Computed values

LDA run on aluminium nitride, -1% equibiaxial strain in (0001) finished: V/N = 10.1 A^3/atom [observed: unstrained AlN (P63mc): volume = 10.43 Å³/atom (diffraction)]
GGA-PBEsol run on gamma-molybdenum monocarbide, at 10 GPa finished: V/N = 9.9 A^3/atom
EAM (force field) run on W2Ta in I4/mmm finished: V/N = 16.4 A^3/atom
GGA-PBEsol run on rhombohedral Ba₂NCl in R3̄m finished: V/N = 26.7 A^3/atom
GGA-PBEsol run on tetragonal AlBP₂ in P4̄m2, -1% uniaxial deformation along [100] finished: V/N = 15.6 A^3/atom
GGA-PBE run on fluorite-type lanthanum dihydride in Fm3̄m, -0.5% equibiaxial strain in (001) finished: V/N = 15.0 A^3/atom [observed: unstrained LaH2 (Fm-3m): volume = 15.09 Å³/atom (diffraction)]
PET-OMAD-S (machine-learned potential) run on defect chalcopyrite zinc aluminum telluride finished: V/N = 29.8 A^3/atom
GGA-PBEsol run on wurtzite zinc monosulfide, -0.5% uniaxial deformation along [0001] finished: V/N = 19.1 A^3/atom [observed: unstrained ZnS (P63mc): volume = 19.81 Å³/atom (diffraction)]
bond-order (force field) run on zinc telluride, +0.5% equibiaxial strain in (111) finished: V/N = 27.5 A^3/atom [observed: unstrained ZnTe (F-43m): volume = 28.22 Å³/atom (diffraction)]
rigid-ion Morse (force field) run on burnt lime, -1.6% uniaxial deformation along [111] finished: V/N = 13.5 A^3/atom [observed: unstrained CaO (Fm-3m): volume = 13.91 Å³/atom (diffraction)]
GGA-PBEsol run on rocksalt titanium(IV) carbide finished: V/N = 9.9 A^3/atom [observed: volume = 10.13 Å³/atom (diffraction)]
GFN1-xTB (tight binding) run on tetragonal B₃N₂As in I4̄m2, -1% uniaxial deformation along [100] finished: V/N = 8.2 A^3/atom